Formula & Symmetry & System & expt. & Method & Result \\
\hline
CrSeCl & Pmmn & - & - & r²SCAN & density ρ 4.08 g/cm^3; signed distance to the hull of all other phases (positive above) 22 meV/atom; cohesive energy 3.58 eV atom⁻¹ \\
Mo$_2$Si$_3$As & P4mm & - & - & r²SCAN & density ρ 6.96 g/cm^3; cohesive energy 4.97 eV atom⁻¹; total DOS at the Fermi energy 0.317 per eV per atom \\
Mg2SnO4 & P4122 & temperature: 300, bands: hse06, carriers: electrons, doping: 19 & - & strained cells' levels (r2SCAN, without spin-orbit coupling) & conduction-band deformation potential 4.3 eV \\
LiPd & P$\bar{6}$m2 & - & - & r²SCAN & density ρ 6.86 g/cm^3; signed distance to the hull of all other phases (positive above) -50 meV/atom; cohesive energy 3.25 eV atom⁻¹; total DOS at the Fermi energy 0.27 per eV per atom \\
BaIrN & P4/mmm & - & - & PBE+D3 & ΔH$_f$ -0.56 eV atom⁻¹ \\
rubidium tribromide (RbBr$_3$) & P2$_1$ & - & - & G0W0@r2SCAN (with r2SCAN's spin-orbit coupling added) & calculated spin-orbit-corrected G0W0 minimum direct gap 4.52 eV; calculated energy of the minimum direct gap above E$_g$ in G₀W₀ with SO coupling 0.12 eV \\
ZnBe4Se5 & R3m & temperature: 300, bands: hse06, carriers: holes, doping: 19 & - & AMSET (r2SCAN's bands fitted to HSE06's, with spin-orbit coupling) & polar optical phonon (POP) fraction of intrinsic hole scattering at 300 K 75 %; Fröhlich scattering rate for holes in the pristine material at 300 K 18.7 per ps \\
Nb2O5 & C2 & - & Nb2O5 (orthorhombic T-phase, Pbam): band gap = 3.42 eV (powder, UV-vis spectroscopy) & HSE06 & calculated smallest direct gap 3.85 eV \\
BaGaSnH & P3m1 & - & - & r2SCAN+rVV10 & density ρ 5.70 g/cm^3; signed distance to the hull of all other phases (positive above) -16 meV/atom; cohesive energy 3.41 eV atom⁻¹ \\
BeAs & I41/amd & - & - & r²SCAN & ΔH$_f$ -0.18 eV atom⁻¹ \\
HgCl2 & Pnma & - & - & r2SCAN+rVV10 & lowest zone-centre optical mode frequency 10 cm-1; maximum phonon frequency ω$_{max}$ at Γ (with NAC) 376 cm-1 \\
La$_3$Lu & I4/mmm & - & - & r²SCAN & ΔH$_f$ 0.04 eV atom⁻¹ \\